## RbAuS (space group Cmcm)
HSE06 results
cell volume per atom: 31.8 Å³ per atom
observed: volume 29.63 Å³/atom (diffraction)

## Hf2CuH3 (space group P4/nmm)
r2SCAN results
cell volume per atom: 10.2 Å³ per atom

## CsSnSe3 (space group P-1)
r²SCAN+rVV10 results
cell volume per atom: 33.8 Å³ per atom

## La2GeI2 (space group R-3m)
r²SCAN+D4 results
cell volume per atom: 38.1 Å³ per atom
observed: volume 37.51 Å³/atom (diffraction)

## CsPd2P2 (space group I4/mmm)
PBEsol results
cell volume per atom: 23.3 Å³ per atom

## MgAuAl (space group F-43m)
r2SCAN results
cell volume per atom: 19.8 Å³ per atom

## Y2IrI2 (space group P-3m1)
LDA results
cell volume per atom: 29.1 Å³ per atom

## ErGa4 (space group Cmmm)
r2SCAN results
cell volume per atom: 18.5 Å³ per atom

## CsAuI2 (space group Pnma)
r²SCAN+rVV10 results
cell volume per atom: 43.2 Å³ per atom

## Cs6LiPb8 (space group R-3)
r²SCAN+rVV10 results
cell volume per atom: 47.4 Å³ per atom

## Th2Si(P2O7)3 (space group P-3c1)
r2SCAN results
cell volume per atom: 15.3 Å³ per atom

## Sn2(BF4)F3 (space group P3m1)
r²SCAN+rVV10 results
cell volume per atom: 16.8 Å³ per atom
observed: Sn2(BF4)F3 (P21/c): volume 16.80 Å³/atom (diffraction)

## Na3LuSi2O7 (space group P63/m)
r2SCAN results
cell volume per atom: 13.2 Å³ per atom
observed: volume 13.41 Å³/atom (diffraction)

## NH4OF5 (space group C2)
r2SCAN results
cell volume per atom: 11.3 Å³ per atom

## Li2MgPt4Zn (space group I41/amd)
r2SCAN results
cell volume per atom: 13.7 Å³ per atom

## HfTi4N5 (space group R-3m)
r2SCAN results
cell volume per atom: 9.9 Å³ per atom

## Ca3Al2Si4 (space group P-62m)
r2SCAN results
cell volume per atom: 21.6 Å³ per atom

## NaLaRhH6 (space group Pmmm)
r²SCAN+rVV10 results
cell volume per atom: 10.7 Å³ per atom

## CuAl3 (space group P4/mmm)
r²SCAN+rVV10 results
cell volume per atom: 14.5 Å³ per atom

## Heusler YPd2Bi
r2SCAN results
cell volume per atom: 20.5 Å³ per atom

## LuSI (space group Pmmn)
vdW-DF-cx results
cell volume per atom: 31.8 Å³ per atom

## AgHg2AsBr2 (space group Pna21)
r2SCAN results
cell volume per atom: 29.8 Å³ per atom

## Na2Ti5O11 (space group C2/m)
PBEsol results
cell volume per atom: 11.9 Å³ per atom

## ThPtP (space group I41md)
PBEsol results
cell volume per atom: 19.9 Å³ per atom